Compound; Symmetry; System; Functional; Remark; Result; measured
Ni5Li; P4/mmm; -; MS1; -; cell volume per atom 10.8 Å³ per atom; -
monoclinic silver carbonate; -; (010) biaxial strain, ε = +1.5%; HSE06; -; cell volume per atom 14.0 Å³ per atom; unstrained Ag2CO3 (P21/m): volume = 12.57 Å³/atom (diffraction)
CdHg2S3; P3m1, No. 156; -; PBEsol; -; lowest optical phonon frequency at Γ (imaginary shown as negative) 23.64 cm^-1; -
pyrite-type tin dioxide; Pa-3, No. 205; -; HISS; without LO-TO splitting; ω_max(Γ) 704 cm^-1; SnO2 (rutile, P42/mnm): highest zone-centre phonon = 777 cm⁻¹ (single crystal, B2g mode)
Ca3Fe2PbO9; P-3m1; -; LDA; -; net spin moment 0.38 μB per atom; -
TiCr5; C2/m, No. 12; -; TASK; -; electronic density of states near the Fermi level (within about 0.2 eV) 0.588 states/eV per atom; -
Cu2Ga2SO3; Cm; -; LC-ωPBE; -; calculated minimum direct band gap 6.763 eV; -
LaTi2Mn3; P4/mmm, No. 123; -; r2SCAN; doubtful; "electronic density of states near the Fermi level (within about 0.2 eV) 0.919 states/eV per atom; spin polarization near EF -39.35 %; GH 34.56 GPa; aggregate Young's modulus Y (VRH) 85.65 GPa; elastic tensor component C11 77.94 GPa; elastic tensor component C12 31.53 GPa"; -
ZnAu2Al; P4/mmm, No. 123; -; MACE-MPA-0 (machine-learned potential); -; formation energy -0.26 eV atom⁻¹; -
Ti3NbAl2N2; P3m1, No. 156; -; PET-MAD-S 1.6 (machine-learned potential); -; "GH 114.7 GPa; aggregate Young's modulus Y (VRH) 273.2 GPa; elastic tensor component C11 277.6 GPa; elastic tensor component C12 53.78 GPa; elastic tensor component C13 97.74 GPa; elastic tensor component C33 279.5 GPa"; -
Cs2HgClBr3; Immm, No. 71; (100) biaxial strain, ε = +0.5%; r2SCAN; without LO-TO splitting; ω_max(Γ) 181 cm^-1; -
SrCa3Cl4Br4; Cm; -; PBEsol; -; static dielectric constant ε0 6.9; -